{"formula": "Ti₃Se₂Te₄", "sg": "P-3m1", "xc": "r²SCAN+D3(BJ)", "remark": "without LO-TO splitting", "ω_max(Γ) [1/cm]": 295}
{"formula": "Ag₅H₄F", "sg": "C2/m", "xc": "DFT-PBEsol", "density of states within about 0.2 eV of the Fermi energy [states/eV per atom]": 0.086}
{"formula": "LaGe₅", "sg": "Immm", "case": "biaxial ε∥ = +2.25%, (100) plane", "xc": "PET-OMat-S (machine-learned potential)", "V/N [Å³ per atom]": 22.2}
{"formula": "Pt₄Si₃Ge", "sg": "Pm", "case": "-3% [001] uniaxial strain", "xc": "hybrid DFT (HSE06)", "density of states within about 0.2 eV of the Fermi energy [states/eV per atom]": 0.189, "strain-induced change in total energy [meV per atom]": 8.543, "applied uniaxial stress (σ > 0 for tension) [GPa]": -5.890}
{"formula": "Sn₃Zn₃Te₅Se", "sg": "Cm", "xc": "r²SCAN+rVV10", "lowest optical phonon frequency at Γ (imaginary shown as negative) [1/cm]": 33.88}
{"formula": "BaMgInSn₂", "sg": "I-4m2", "xc": "MS2", "density of states within about 0.2 eV of the Fermi energy [states/eV per atom]": 0.366}
{"formula": "LuScIn", "sg": "P4/nmm", "case": "on the lattice of LaScIn", "xc": "HISS", "density of states within about 0.2 eV of the Fermi energy [states/eV per atom]": 0.993}
{"formula": "Sr₂CrWO₆ double perovskite", "sg": "I4/m", "xc": "hybrid DFT (HSE06)", "calculated band-gap energy [eV]": 0.00}
{"formula": "POFCl₂", "sg": "P2₁/c", "case": "under 8 GPa", "xc": "r²SCAN+D3(BJ)", "V/N [Å³ per atom]": 15.7}
{"formula": "CdHg3Te4", "sg": "R3m", "case": "at 2 GPa", "xc": "PET-MAD-S 1.6 (machine-learned potential)", "lowest optical phonon frequency at Γ (imaginary shown as negative) [1/cm]": 14.48}
{"formula": "CuSnO2", "sg": "P63/mmc", "xc": "BLYP", "calculated band-gap energy [eV]": 0.00}
{"formula": "Ag₂HgSiS₂Se₂", "sg": "Fmm2", "xc": "DFT-PBEsol", "lowest optical phonon frequency at Γ (imaginary shown as negative) [1/cm]": 15.52}
{"formula": "Nb₃Al₅", "sg": "Fmm2", "xc": "DFT (r2SCAN)", "remark": "doubtful", "ρ(300 K) [μΩ cm]": 160.9}
{"formula": "RbAuH₂I₄", "sg": "I222", "xc": "vdW-DF3-opt2", "V/N [Å³ per atom]": 32.6}
{"formula": "pyrochlore-type scandium pyrosilicate", "case": "biaxial ε∥ = -1%, (111) plane", "xc": "DFT (r2SCAN)", "V/N [Å³ per atom]": 9.0, "lab value": "unstrained Sc2Si2O7 (C2/m): volume = 11.47 Å³/atom (diffraction)"}
{"formula": "Al4P3Sb", "sg": "I-42m", "xc": "N12", "heat of formation [eV atom⁻¹]": -0.34}